Simulation summary

Q: What does hybrid DFT (HSE06) give for LiAg2VO4 (space group Pc)?
A: The calculated minimum vertical gap between the valence and conduction bands is 3.23 eV.

Task: estimate the hybrid DFT (HSE06) result for Bi2AgO2I3 (space group P4/nmm, #129).
Answer: calculated minimum vertical gap between the valence and conduction bands 1.39 eV

Task: estimate the hybrid DFT (HSE06) result for CdBa2As2 (space group Cmc2_1, #36).
Answer: calculated minimum vertical gap between the valence and conduction bands 1.03 eV, theoretical density 5.44 g/cm^3 and decomposition energy ΔEd (compound minus competing phases) -76 meV per atom

Task: estimate the hybrid DFT (HSE06) result for LuNaSe2 (space group R-3m, #166).
Answer: calculated minimum vertical gap between the valence and conduction bands 3.94 eV, theoretical density 5.95 g/cm^3 and decomposition energy ΔEd (compound minus competing phases) -140 meV per atom

Q: What does DFT (r2SCAN) give for Cr3AlN4 (space group I4/mmm, #139)?
A: The calculated minimum vertical gap between the valence and conduction bands is 0.82 eV.

Q: What does r2SCAN+rVV10 give for MnI2 (space group R-3m, #166)?
A: The calculated minimum vertical gap between the valence and conduction bands is 2.44 eV.
Experiment gives MnI2 (P-3m1) a band gap of 4.4 eV (film, 1 layer, scanning tunnelling microscopy and spectroscopy).

Task: estimate the DFT (r2SCAN) result for BaAl2S4 (space group Cccm).
Answer: calculated minimum vertical gap between the valence and conduction bands 4.16 eV
When BaAl2S4 (cubic, Pa-3) is measured, the band gap is 4.1 eV.

Task: estimate the DFT (r2SCAN) result for GdCa2NaS4 (space group I4/mmm, #139).
Answer: calculated minimum vertical gap between the valence and conduction bands 2.63 eV

Task: estimate the DFT-PBE result for VBaCs2I6 (space group P31c, #159).
Answer: calculated minimum vertical gap between the valence and conduction bands 1.37 eV

Task: estimate the DFT (r2SCAN) result for Mn2O(SO4) (space group I41/amd).
Answer: calculated minimum vertical gap between the valence and conduction bands 2.53 eV

Task: estimate the hybrid DFT (HSE06) result for KSiN2H (space group Cmce).
Answer: calculated minimum vertical gap between the valence and conduction bands 4.19 eV

Task: estimate the r2SCAN+D4 result for Si2ClF7 (space group R3m).
Answer: calculated minimum vertical gap between the valence and conduction bands 7.13 eV

Q: What does r2SCAN0 give for Li2O (space group Fm-3m, #225)?
A: The calculated minimum vertical gap between the valence and conduction bands is 8.54 eV, the theoretical density is 2.12 g/cm^3 and the decomposition energy ΔEd (compound minus competing phases) is -758 meV per atom.
As measured, it has a density of 2.013 g/cm³ (given as specific gravity).

Q: What does hybrid DFT (HSE06) give for ScCu2LuS4 (space group Pmc2_1, #26)?
A: The calculated minimum vertical gap between the valence and conduction bands is 2.00 eV.

Task: estimate the DFT (r2SCAN) result for SnPbF8 (space group Cmmm, #65).
Answer: calculated minimum vertical gap between the valence and conduction bands 2.93 eV

Q: What does r2SCAN+U give for MnO (space group Cmc2_1, #36)?
A: The calculated minimum vertical gap between the valence and conduction bands is 1.08 eV.

Task: estimate the HSEsol result for BeZn2MgTe4 (space group Pm, #6).
Answer: calculated minimum vertical gap between the valence and conduction bands 2.53 eV, theoretical density 5.08 g/cm^3 and decomposition energy ΔEd (compound minus competing phases) 47 meV per atom

Task: estimate the DFT (LDA) result for NbCuLiO4 (space group C2/c, #15).
Answer: calculated minimum vertical gap between the valence and conduction bands 0.64 eV

Task: estimate the DFT-PBEsol result for TiSrF6 (space group R-3m, #166).
Answer: calculated minimum vertical gap between the valence and conduction bands 4.54 eV

Q: What does DFT (r2SCAN) give for RbOH (space group P4/nmm, #129)?
A: The calculated minimum vertical gap between the valence and conduction bands is 4.38 eV.

Q: What does hybrid DFT (HSE06) give for Pb4SbF11 (space group I4, #79)?
A: The calculated minimum vertical gap between the valence and conduction bands is 5.80 eV.

Task: estimate the HSEsol result for NaY2InTe4 (space group C2/m).
Answer: calculated minimum vertical gap between the valence and conduction bands 1.44 eV and theoretical density 5.38 g/cm^3

Q: What does HSEsol give for InYS2 (space group R-3m, #166)?
A: The calculated minimum vertical gap between the valence and conduction bands is 2.50 eV, the theoretical density is 4.48 g/cm^3 and the decomposition energy ΔEd (compound minus competing phases) is 77 meV per atom.

Q: What does HSEsol give for Al2LiRbSe4 (space group P2_1/m, #11)?
A: The calculated minimum vertical gap between the valence and conduction bands is 2.90 eV, the theoretical density is 3.69 g/cm^3 and the decomposition energy ΔEd (compound minus competing phases) is 43 meV per atom.